Simulation summary

[DFT (r2SCAN)] HfTiCr4 (F-43m): interband imaginary permittivity ε″ at 0.5 eV = 28, interband imaginary permittivity ε″ at 0.75 eV = 46, interband imaginary permittivity ε″ at 1 eV = 46, interband imaginary permittivity ε″ at 1.25 eV = 44, interband imaginary permittivity ε″ at 1.5 eV = 50, interband imaginary permittivity ε″ at 2 eV = 42
[hybrid DFT (HSE06)] Rb6InP3S14 (C2/c): calculated band gap = 3.1 eV
[DFT (r2SCAN)] Ni5Pt (Cm): N(EF) with SOC = 1.20 per eV per atom, cohesive energy with SOC = 4.64 eV atom⁻¹
[DFT (r2SCAN)] Ag3PdF6 (P21/c): spin splitting between the valence band edges = 0.66 eV, opposite-spin CBM relative to the overall CBM = 0.37 eV
[DFT (r2SCAN)] LaSc2Co9 (R-3m): D(EF) = 0.99 per eV per atom
[r2SCAN+rVV10] CsNiUTe3 (Cmcm): absolute value of eQV_zz/h at the nickel nucleus = 21.0 MHz, highest Ni NQR frequency = 11.3 MHz
[r2SCAN+rVV10] Sr4BiSbN (Cmcm): ⟨V_Bader⟩(Sr) = 20.7 Å3, ⟨V_Bader⟩(Bi) = 59.1 Å3, ⟨V_Bader⟩(Sb) = 58.2 Å3, ⟨V_Bader⟩(N) = 19.9 Å3
[DFT (r2SCAN)] Ti2NiPdCu2In2 (P-4m2): shear modulus G = 45.0 GPa, modulus of elasticity = 123 GPa, Poisson's ratio (μ) = 0.36, density = 8.52 g cm⁻³, bulk modulus = 148 GPa, A^U = 3.3
[DFT (r2SCAN)] Ni3Bi2S2 (C2/m): V/N = 18 Å^3/atom [lab value: volume 18.28 Å³/atom (diffraction)]
[r2SCAN+rVV10] LiCmTe2 (R-3m): total moment μ_tot = 0.00 μB per formula unit
[DFT (r2SCAN)] MgHfNiIr (F-43m): volume-normalized absorption cross section of a small nanosphere in water (400–700 nm) = 20 μm²/μm³, volume-normalized absorption cross section of a small nanosphere in water (700–1350 nm) = 6.7 μm²/μm³
[r2SCAN+rVV10] Y5Si2Te2 (Cmce): elastic stiffness constant C44 = 36.0 GPa, elastic stiffness constant C55 = 40.7 GPa, elastic stiffness constant C66 = 26.4 GPa